DFT results

germanium monosulfide (Cmcm, orthorhombic)
functional: GW (G0W0@PBEsol)
calculated lowest direct bandgap: 1.288 eV
expt.: GeS (Pnma): smallest direct gap 1.7 eV (single crystal, 20 K, photoreflectance)